Calculated properties

Task: estimate the r2SCAN result for NiCo(11-20) surface (P-6m2) (7.3 Å thick film).
Answer: density of states within about 0.2 eV of the Fermi level 0.960 states/eV per atom, spin polarisation near the Fermi level -70.27 % and largest spin moment on one atom 2.090 μB

Task: estimate the r2SCAN result for E-phase NiTiSi(010) surface (3.6 Å thick film).
Answer: density of states within about 0.2 eV of the Fermi level 0.742 states/eV per atom

Q: What does PBE give for the (010) surface of RhIrO4 (Cmmm) (9.7 Å film)?
A: The density of states within about 0.2 eV of the Fermi level is 0.724 states/eV per atom.

Q: What does PET-OMat-S+D3(BJ) (machine-learned potential) give for NaRbHI (P4mm)?
A: The formation energy is -0.88 eV/atom.

Task: estimate the r2SCAN result for Al<sub>3</sub>GaPAs<sub>3</sub>(11-20) surface (R3m) (10.0 Å thick film).
Answer: theoretical smallest direct gap 1.518 eV

Task: estimate the AM05 result for TiHfN(010) surface (Cmmm) (3.7 Å thick film).
Answer: work function 3.19 eV

Q: What does r2SCAN give for AlYO<sub>3</sub>(11-20) surface (R-3c) (10.5 Å thick film) (remark: doubtful: it includes the strain energy of another functional's geometry)?
A: The surface energy is 1.52 J/m2.

Task: estimate the PBEsol result for HgCdSeTe(11-20) surface (R3m) (8.9 Å thick film).
Answer: electron affinity 4.48 eV

Task: estimate the PBE result for NiAs<sub>2</sub>O<sub>6</sub>(11-20) surface (P-31m) (9.7 Å thick film).
Answer: largest spin moment on one atom 1.614 μB

Task: estimate the PBEsol result for AgYSi(10-10) surface (P-62m) (12.0 Å thick film) (remark: doubtful).
Answer: density of states within about 0.2 eV of the Fermi level 0.275 states/eV per atom

Task: estimate the LDA result for HfSn<sub>2</sub>GeSi<sub>2</sub>N<sub>8</sub> (Pm).
Answer: lattice constant a 8.158 Å, lattice constant b 3.150 Å and lattice constant c 8.217 Å

Task: estimate the PBEsol result for orthorhombic ZrSrO<sub>3</sub>(001) surface (Pnma) (8.6 Å thick film).
Answer: surface energy 1.24 J/m2

Q: What does r2SCAN give for YB<sub>2</sub>C<sub>2</sub> (C2/m)?
A: The density of states within about 0.4 eV of the Fermi level is 0.166 states/eV per atom.

Task: estimate the rSCAN result for zinc-blende ZnS (F-43m).
Answer: volume 19.4 Å³/atom
As measured, it has a volume of 20.51 Å³/atom (diffraction).

Task: estimate the PBE result for δ-SnAu.
Answer: density of states within about 0.2 eV of the Fermi level 0.333 states/eV per atom and mean Fermi velocity 11.51 10⁵ m/s

Q: What does r2SCAN give for B at the C position (B<sub>C</sub>) in BaCO<sub>3</sub> (C2/m) (25% B-doped)?
A: The theoretical gap between filled and empty levels is 0.074 eV.

Q: What does PBEsol give for the (11-20) surface of HfMoN2 (P-6m2) (4.5 Å film)?
A: The surface energy is 1.86 J/m2.

Task: estimate the LDA result for a neutral P-on-Cl antisite in Ba2PCl (R-3m) (28-atom cell) (remark: doubtful).
Answer: largest spin moment on one atom 0.206 μB

Task: estimate the HSE06@PBE result for InNaF<sub>4</sub>(11-20) surface (R-3m) (3.9 Å thick film).
Answer: electron affinity 3.32 eV

Q: What does PW91 give for a neutral Ti monovacancy (V<sub>Ti</sub>) in L21-AlTiNi<sub>2</sub> (pure-element reservoirs, 32-atom supercell) (remark: doubtful: it includes the strain energy of another functional's geometry)?
A: The formation energy is 2.48 eV.

Q: What does vdW-DF-C09 give for rhombohedral NaSc3HgSbAs3 (R3m, no. 160) (remark: doubtful: it includes the strain energy of another functional's geometry)?
A: The energy of mixing from NaSc3HgSb4 and NaSc3HgAs4 in the P-43m structure is -0.483 meV/atom.

Q: What does PBE0 give for wurtzite ZnO?
A: The theoretical widest gap near the Fermi level is 3.325 eV and the theoretical gap between filled and empty levels is 3.325 eV.
Experiment gives it a band gap of 3.2 eV (wurtzite).

Q: What does LDA give for Pt at the Co position (Pt<sub>Co</sub>) (site 3 of 3) in NiCo<sub>3</sub>B<sub>2</sub> (Cmmm) (16.7% Pt-doped)?
A: The density of states within about 0.4 eV of the Fermi level is 1.057 states/eV per atom, the spin polarisation near the Fermi level is -27.47 %, the net spin moment of the cell is 3.196 μB and the largest spin moment on one atom is 0.748 μB.

Q: What does r2SCAN give for the neutral H interstitial (H<sub>i</sub>) in Nb<sub>2</sub>CAs MAX phase (simulation box of 32 atoms)?
A: The largest shift of a host atom is 0.195 Å.

Q: What does PBEsol give for PtCo(11-20) surface (R-3m) (6.6 Å thick film)?
A: The density of states within about 0.2 eV of the Fermi level is 1.251 states/eV per atom, the spin polarisation near the Fermi level is -60.61 % and the largest spin moment on one atom is 2.003 μB.

Q: What does HSE06 give for Br substituting for Te (6-fold site) in a sheet of Sb2Te3 (8.33% Br)?
A: The theoretical widest gap near the Fermi level is 0.581 eV and the theoretical gap between filled and empty levels is 0.000 eV.

Task: estimate the MACE-MPA-0 (machine-learned potential) result for ZrHfSiO6 (P2).
Answer: volume 21.2 Å³/atom

Q: What does PET-OMat-S (machine-learned potential) give for the (11-20) surface of Zn4S3Te (P3m1) (3.9 Å film)?
A: The surface energy is 0.18 J/m2.

Q: What does PBEsol give for TiSiN<sub>2</sub>O(010) surface (Cc) (8.7 Å thick film)?
A: The mean distance to the nearest neighbour is 1.694 Å, the distance between the film's outermost nuclei is 8.340 Å and the shortest distance between two atoms is 1.614 Å.

Task: estimate the PBE result for Zr at the Ta position (Zr<sub>Ta</sub>) (site 2 of 2) in NbTa<sub>2</sub>Hf<sub>2</sub>C<sub>5</sub> (Cm) (substitution level 1/6) (remark: doubtful: it relaxed to a cell whose proportions differ from the given one's by over 8%).
Answer: density of states within about 0.4 eV of the Fermi level 0.273 states/eV per atom

Task: estimate the PBEsol result for In5GaN4As2 (P31m).
Answer: lattice constant a 6.483 Å and lattice constant c 6.017 Å

Task: estimate the PW91 result for In<sub>5</sub>Ag<sub>4</sub>Au<sub>2</sub>Sn (Cm).
Answer: theoretical band gap 0.00 eV